Task: estimate the r²SCAN result for Li<sub>2</sub>ZrN<sub>2</sub> (space group P-3m1, No. 164).
Answer: heat of formation -1.31 eV atom⁻¹

Measurements on MgGeO3 (phase not stated) find a formation enthalpy of -1208.3 kJ/mol (298 K).
Q: What does r2SCAN+rVV10 give for clinopyroxene MgGeO<sub>3</sub>?
A: The heat of formation is -2.41 eV atom⁻¹.

Experimentally, PtPb (P63/mmc) has a formation enthalpy of -69 kJ/mol (give or take 0.034, by direct synthesis calorimetry).
Task: estimate the r²SCAN result for PtPb (space group P63/mmc).
Answer: heat of formation -0.30 eV atom⁻¹

Q: What does vdW-DF-cx give for ZnIn<sub>2</sub>Se<sub>2</sub>S<sub>2</sub> (space group C2, No. 5)?
A: The heat of formation is -0.59 eV atom⁻¹.

Q: What does r2SCAN+U give for Li<sub>9</sub>Cr<sub>2</sub>F<sub>15</sub> (space group Cm, No. 8)?
A: The heat of formation is -3.13 eV atom⁻¹.

Q: What does r²SCAN give for LiRaCl3 (space group P4/mbm)?
A: The heat of formation is -2.55 eV atom⁻¹.

Q: What does r²SCAN give for Ba2LaGaO5 (space group Pbcm)?
A: The heat of formation is -2.97 eV atom⁻¹.

Q: What does r²SCAN give for Na2Ba2Po2O (space group I4/mmm)?
A: The heat of formation is -1.75 eV atom⁻¹.